compound & symmetry & theory & volume [Å³ per atom] & experimental value \\
\hline
Tl2Hg3S4 & C2/c & vdW-DF3-opt2 & 26 & volume = 25.07 Å³/atom (293 K, diffraction) \\